DFT results

Compound	Symmetry	Case	Method	Remark	Result	experiment
FeAl5	P-62m	spins alternating (0001) planes	DFT-PBEsol	-	net magnetization 0.00 Bohr magnetons per atom	-
Zr3TiC2Sn2	P3m1	+1.2% uniaxial strain parallel to [11-20]	PET-OMAD-S (machine-learned potential)	-	E_strain 1.335 meV atom⁻¹; uniaxial stress (+ tensile, − compressive) 2.119 GPa	-
HfZr4Zn	P4/mmm	+0.75% equibiaxial strain in (100)	DFT-r2SCAN	-	c lattice constant 12.60 Å; density 7.733 g/cm^3; mean nearest-neighbor separation 3.051 Å; d_min(Zn–first shell) 2.917 Å; longest center-to-vertex distance in the Zn coordination polyhedron 3.245 Å; out-of-plane strain ε⊥ for the (100) orientation -0.731 %	-
Ni2Pd4Ge3	Amm2	+1% equibiaxial strain in (001)	SG4	-	density of states N(E) averaged over approximately EF ± 0.2 eV 0.321 states/eV per atom	-
Pb4GeS2Se3	R-3m	on the lattice of Pb4SnS2Se3	DFT-HSE06	-	computed Eg (direct) 0.827 eV	-
ZrSn3SSe7	P3m1	-	r2SCAN+D3(BJ)-ATM+SOC	-	formation energy per atom -0.73 eV atom⁻¹	-
Bi3SbTe6	R-3m	R-3m order with 0% unlike pairs	DFT (LDA)	doubtful: it includes the strain energy of another functional's geometry	formation energy per atom -0.19 eV atom⁻¹	-
C6H10S2	P21/c	-	HSE06+D3	-	cell length a 5.255 Å; b 13.85 Å; c lattice constant 11.47 Å; density 1.248 g/cm^3; mean nearest-neighbor separation 1.169 Å; β angle of the conventional unit cell 111.1 deg	-
KCaHgSb	P-43m	-	DFT-PBEsol	-	formation energy per atom -0.64 eV atom⁻¹	-
Ca3Mo2O7	I4/mmm	-	r2SCAN+rVV10	doubtful: it includes the strain energy of another functional's geometry	formation energy per atom -2.70 eV atom⁻¹	-
CuAl2-type iron digermanide	-	-	DFT-r2SCAN	-	net magnetization 0.56 Bohr magnetons per atom	-
BaPdAuGa	R3m	-	DFT-r2SCAN	-	elastic constant C13 37.07 GPa; elastic constant C33 83.33 GPa; elastic constant C44 15.65 GPa; Poisson's ratio (Voigt–Reuss–Hill average) 0.343; vL (polycrystal) 3.207 km s⁻¹; shear sound speed (polycrystalline) 1.568 km s⁻¹	-
PtNi	Pmmn	-	PBEsol+SOC	-	density of states N(E) averaged over approximately EF ± 0.2 eV 1.574 states/eV per atom; maximum site-projected spin moment 0.669 μ_B; max. abs. orbital moment on a single atom 0.065 μ_B	Ni0.5Pt0.5 (alloy, Fm-3m): ordered moment 0.28 μB (for Ni, magnetic diffuse neutron scattering)
ZrTa3Pt2Ge4	Cm	-1% uniaxial strain parallel to [001]	HSE12+SOC	-	computed band-gap energy 0.00 eV	-
TiVCSi	P-3m1	-0.8% uniaxial strain parallel to [0001]	r2SCAN+rVV10	-	computed band-gap energy 0.00 eV	-
PtPd3Ni4	I4/mmm	-	vdW-DF-cx	-	net magnetization 0.53 Bohr magnetons per atom	-
NaRuO3	P21/c	-	DFT-PBEsol	-	formation energy per atom -1.18 eV atom⁻¹	-
WC-type ZrSe	P-6m2	-	DFT-HSE06	-	computed band-gap energy 0.00 eV	-
Mg2CoZn3	R-3m	-	DFT-HSE06	-	elastic constant C33 187.4 GPa; elastic constant C44 58.09 GPa; Poisson's ratio (Voigt–Reuss–Hill average) 0.245; vL (polycrystal) 5.367 km s⁻¹; shear sound speed (polycrystalline) 3.118 km s⁻¹; Debye characteristic temperature from elastic data 416.0 K	-
C7H11NO4	P21	4 GPa	PET-OMAD-S+D3(BJ) (machine-learned potential)	-	volume per atom 6.6 A^3/atom	C7H11NO4 (P21) at ambient pressure: volume 8.09 Å³/atom (100 K, diffraction)
Sn3Te4	R-3m	-	optB88-vdW	-	density of states N(E) averaged over approximately EF ± 0.2 eV 0.236 states/eV per atom	-
Sc2In3AlN6	P3m1	+1.2% equibiaxial strain in (0001)	PET-MAD-S 1.6 (machine-learned potential)	-	E_strain 4.722 meV atom⁻¹; half-trace of the in-plane stress tensor (compression negative) 5.429 GPa	-
Ag2NiAu9	C2/m	-	HISS	-	density of states N(E) averaged over approximately EF ± 0.4 eV 0.268 states/eV per atom	-
NiPd3InSb	P3m1	-	HSEsol	-	computed band-gap energy 0.00 eV	-
Ta2NbIr3Al3	Amm2	-	DFT-r2SCAN	-	density of states N(E) averaged over approximately EF ± 0.2 eV 0.388 states/eV per atom	-
Pt2Cu4Al9	P-3m1	-	SevenNet-0 (machine-learned potential)	-	elastic constant C44 22.24 GPa; Poisson's ratio (Voigt–Reuss–Hill average) 0.405; vL (polycrystal) 4.847 km s⁻¹; shear sound speed (polycrystalline) 1.936 km s⁻¹; Debye characteristic temperature from elastic data 262.4 K	-
CoGaAl2	Cmcm	-2% equibiaxial strain in (010)	r2SCAN+rVV10	-	computed band-gap energy 0.00 eV	-
SnRhF6	R-3	-	DFT-PBEsol	-	volume per atom 14.8 A^3/atom	-
BaSrSnS4	I4mm	-	DFT-PBEsol	-	formation energy per atom -1.33 eV atom⁻¹	-
Nb8Tl	I4/mmm	-	r2SCAN+SOC	-	volume per atom 18.5 A^3/atom	-
C5RuSe5	C2/c	at 2 GPa	BEEF-vdW	-	orientationally averaged effective hole mass (harmonic average) 0.966 m0	-
Ru2Ge3	R-3c	+1% biaxial strain in the (10-10) plane, other dimensions held	MACE-MPA-0 (machine-learned potential)	-	E_strain 3.317 meV atom⁻¹; half-trace of the in-plane stress tensor (compression negative) 3.075 GPa	-